Computed values

aluminum orthophosphate tridymite [#186], +1.2% biaxial strain in the (0001) plane / PET-OMAD-S (machine-learned potential) / mean atomic volume: 18.0 Å^3/atom [experimental value: unstrained AlPO4 (P3121): volume 12.86 Å³/atom (diffraction)]
CCrNbSi [#160], at 4.5 GPa / LAK / total magnetic moment per atom: 0.52 μB per atom
Sr2ZrHfO6 [P4/mmm], on the lattice of Sr2ZrTiO6 / PBEsol / calculated energy band gap: 3.56 eV
CaHfO$_6$Ru$_2$ [#155] / PBE / mean atomic volume: 11.2 Å^3/atom
In$_4$OTe$_5$ [#8] / r²SCAN / mean atomic volume: 35.7 Å^3/atom
Ga$_3$InSSe$_3$ [#156], at 1 GPa / PET-OMat-S+D3(BJ) (machine-learned potential) / min. optical phonon freq. at Γ (imag. as negative): 25.10 1/cm
ordered W$_{0.5}$Mo$_{0.5}$O$_2$ [#187], -3% biaxial strain in the (0001) plane / PBEsol / directionally averaged hole effective mass (harmonic mean): 0.541 m_e
GeO$_8$SiSn$_2$ [#65], +1.2% uniaxial strain along [001] / WC / calculated lowest direct bandgap: 1.291 eV
PdS$_4$Zr [#10] / r2SCAN+rVV10 / electron effective mass m*: 0.38 m_e
TiCrRu2N2 [P4mm] / SCAN / calculated energy band gap: 0.00 eV
niobium monophosphide (NbP) [#109], +1.6% biaxial strain in the (001) plane / r²SCAN / min. optical phonon freq. at Γ (imag. as negative): 173.1 1/cm
CdIn$_4$O$_8$Zn [#216] / PBE+D3 (remark: doubtful: it includes the strain energy of another functional's geometry) / formation energy per atom: -1.56 eV/atom
ordered InP$_{0.6}$As$_{0.4}$ [#160], +1.5% uniaxial strain along [0001] / SevenNet-0 (machine-learned potential) / strain energy: 1.294 meV atom⁻¹ / σ (uniaxial, tension positive): 1.008 GPa
Pd$_2$Sb$_2$Sr [#129], on the lattice of LaPd2Sb2 / PBE / density of states within about 0.2 eV of the Fermi energy: 0.469 states/eV per atom
CuSn2ZnO4 [I4mm] / PBE+D3(BJ) / mean atomic volume: 16.2 Å^3/atom
C$_2$GaTa [#186] / PBEsol / crystal density: 8.521 g/cc / mean NN distance: 2.016 Å / unit-cell parameter a: 3.390 Å / c lattice constant: 10.76 Å / mean bond length between the Ta site and its 4 nearest neighbours: 2.049 Å